Calculated properties

LiAgCl2 (R-3m) was studied in PBE0@PBE, where its calculated lowest direct bandgap equals 5.266 eV.
Within rev-vdW-DF2, Pb2InVO6 (Pmm2) (biaxially strained by +2% in the (001) plane) is found to have a calculated lowest direct bandgap of 1.317 eV.
Within PBE, ZnSnBr6 (R-3) is found to have a calculated lowest direct bandgap of 0.867 eV.
Al2GaP2As (P3m1) (+2% uniaxial strain along [11-20], other dimensions held) was studied in HSE06@PBE, where its calculated lowest direct bandgap equals 2.126 eV.
lead hafnium oxide (Pm-3m) (keeping the PbTiO3 lattice) was studied in HSE06, where its calculated lowest direct bandgap equals 3.507 eV. As measured, unstrained PbHfO3 (perovskite, Pbam) has a band gap of 3.4 eV (optical measurement).
Ge2BiSbS5 (Cm) (-1% uniaxial strain along [001]) was studied in HSE06@PBE, where its calculated lowest direct bandgap equals 0.768 eV.
Within HSE06, Hg2Zn5S6Te (R3m) is found to have a calculated lowest direct bandgap of 0.351 eV.
GaAl2SbAs2 (P3m1) was studied in HSE06, where its calculated lowest direct bandgap equals 0.692 eV.